Computed values

1. palladium oxide (PdO₂) (space group #186), +1% biaxial strain in the (0001) plane: HSE06+D3(BJ) theoretical Eg 2.5 eV
2. intermetallic HfScPdAu₃ (space group #44): HISS theoretical Eg 0.0 eV
3. CdHe₂TiF₆ (space group #225): r²SCAN0 theoretical Eg 8.1 eV
4. copper tin gallium oxide (CuSn₂GaO₄) (space group #12), +2% uniaxial strain along [001]: HSE06 theoretical Eg 2.0 eV
5. CaB₂SiO₆ (space group #148): DD-PBE0 theoretical Eg 9.6 eV
6. strontium selenide (SrSe) (space group #194), on the lattice of SrTe: rVV10 theoretical Eg 1.8 eV [measured: unstrained SrSe (NaCl type, Fm-3m): band gap = 3.81 eV (single crystal, 2 K, indirect, X conduction band to Gamma valence band)]
7. Ca2Au2PSb (space group P3m1), at 3 GPa: HSEsol+SOC theoretical Eg 0.0 eV
8. Rb₂CaCl₂I₂ (space group #139), -1% biaxial strain in the (001) plane: TASK theoretical Eg 6.0 eV
9. Ba2MgS2Br2 (space group I4/mmm): HSE06 theoretical Eg 3.4 eV
10. silver zinc indium selenide (AgZnInSe₃) (space group #1): HLE17 theoretical Eg 0.7 eV
11. AgCuIn4 (space group P4/mmm): r²SCAN theoretical Eg 0.0 eV
12. B19′ NiTi: HISS theoretical Eg 0.0 eV [measured: band gap = 0 eV (martensite, metallic, no gap)]
13. cesium lithium telluride (CsLiTe) (space group #62): LDA theoretical Eg 2.3 eV
14. Na₄H₂O₂BrCl (space group #6): CAM-B3LYP theoretical Eg 7.8 eV
15. A15 V₃Ga (space group #223), +3% biaxial strain in the (001) plane, other dimensions held: HSE06 theoretical Eg 0.0 eV [measured: unstrained V3Ga (Pm-3n): band gap = 0 eV (a metal, no gap)]
16. CuAu-ordered CuAlSe₂, -1.6% uniaxial strain along [110]: LDA theoretical Eg 1.0 eV [measured: unstrained CuAlSe2 (I-42d): band gap = 2.67 eV (295 K)]
17. BeCuAgGeS₄ (space group #82), on the lattice of BeCuAgGeSe4: HISS+SOC theoretical Eg 1.7 eV
18. WZr₃Se₄Te₄ (space group #156), on the lattice of WMo3Se4Te4: HSE06 theoretical Eg 0.0 eV
19. Sr₂Ga₂Al₂TeS₇ (space group #8), -1.2% uniaxial strain along [100]: PBEsol+D3(BJ) theoretical Eg 2.7 eV
20. intermetallic ScZr₄ (space group #87): HSE06 theoretical Eg 0.0 eV
21. Ag₂HgGeS₄ (space group #121), -2% biaxial strain in the (001) plane: DSH theoretical Eg 1.7 eV
22. LuBr2Cl (space group P1): optB88-vdW theoretical Eg 4.1 eV
23. AsSeBr (space group #186): r²SCAN+D3(BJ) theoretical Eg 1.3 eV
24. In₃Al₂P₂As₃ (space group #160), +1% biaxial strain in the (0001) plane: HSE06 theoretical Eg 1.2 eV
25. RuNiCu (space group I4mm): HSE06 theoretical Eg 0.0 eV
26. palladium nickel fluoride (PdNiF₆) (space group #148), +2.25% shear strain between [0001] and [11-20]: WC theoretical Eg 0.7 eV
27. K₃TeF (space group #221): TASK theoretical Eg 5.3 eV
28. LaAg3Zn2 (space group P6/mmm): HSEsol theoretical Eg 0.0 eV
29. FrRbK2OCl2 (space group I4mm): r²SCAN+D3(BJ)-ATM theoretical Eg 1.3 eV
30. H₂InBr₅ (space group #1): HSE06+D3(BJ) theoretical Eg 4.0 eV
31. monoclinic Cu₂GeS₃ (space group #9), +1.5% biaxial strain in the (001) plane, other dimensions held: HSE06 theoretical Eg 1.3 eV [measured: unstrained Cu2GeS3 (Cc): band gap = 1.59 eV (exciton photoluminescence)]
32. CdS (space group P3221): HSE06+D3(BJ) (remark: doubtful) theoretical Eg 1.2 eV [measured: CdS (hexagonal (greenockite)): band gap = 2.42 eV (direct)]